Simulation summary

α-PbO2-type titanium(IV) oxide, uniaxially strained by -1.5% along [001], zero transverse strain | SevenNet-l3i5+D3(BJ) (machine-learned potential) | strain energy: 2.398 meV atom⁻¹ | σ (uniaxial, tension positive): -4.984 GPa
MoVW₂Se₈ (P2/m, monoclinic) | PBEsol (remark: doubtful: it includes the strain energy of another functional's geometry) | formation energy per atom: -0.48 eV/atom
Ba₂ZrGeO₆ (Fm3̄m, cubic) | SCAN | theoretical smallest valence-to-conduction band gap at the same k-point: 4.510 eV
Ni2GeSi (Pmn21), +1.5% uniaxial strain along [001] | PBEsol | density of states N(E) averaged over approximately EF ± 0.2 eV: 0.308 states/eV per atom | strain energy: 0.928 meV atom⁻¹ | σ (uniaxial, tension positive): 1.550 GPa
LiRhF₆ (R3̄, rhombohedral) | PBE | magnetization M: 0.25 μ_B/atom
titanium (P6/mmm, hexagonal), under biaxial strain of +1% in the (101̄0) plane | PBE | cell volume per atom: 17.4 Å^3/atom [observed: unstrained Ti (P63/mmc): volume = 17.66 Å³/atom (diffraction)]
CdHgBe3Se5 (Imm2), +2.4% uniaxial strain along [100] | GLLB-SC | effective mass of electrons: 0.17 mₑ
InGa₃S₄ (P3m1, trigonal) | LDA | cell volume per atom: 21.8 Å^3/atom
SnPtS₄, 2D form | PBE | CBM depth below vacuum: 4.86 eV
GeIn₂S₂Te₂ (Imm2, orthorhombic) | r2SCAN | density of states N(E) averaged over approximately EF ± 0.2 eV: 0.241 states/eV per atom
Si3Ge2Sn (P3m1) | GFN1-xTB (tight binding) (remark: without LO-TO splitting) | highest optical phonon frequency at Γ: 451 1/cm
Pb₂TiSnO₆ (Fm3̄m, cubic) | r²SCAN+rVV10 | theoretical electronic band gap: 2.98 eV
PrAlSn (I41md) | rSCAN | magnetization M: 0.82 μ_B/atom
BeSiN2 (P-6m2) | r2SCAN | density of states N(E) averaged over approximately EF ± 0.2 eV: 0.072 states/eV per atom
PtSeTe (P3̄m1, trigonal), P3̄m1 site ordering, fraction of unlike pairs = 25% | r²SCAN+D3(BJ) | density of states N(E) averaged over approximately EF ± 0.4 eV: 0.289 states/eV per atom | relative energy taking the P3̄m1 atomic ordering with 50% unlike-species pairs as zero: 7.983 meV atom⁻¹
NiCu₄ (C2/m, monoclinic), under biaxial strain of +1.5% in the (001) plane | PET-OMAD-S (machine-learned potential) | strain energy: 2.617 meV atom⁻¹ | mean in-plane stress σ∥ (positive = tensile): 2.424 GPa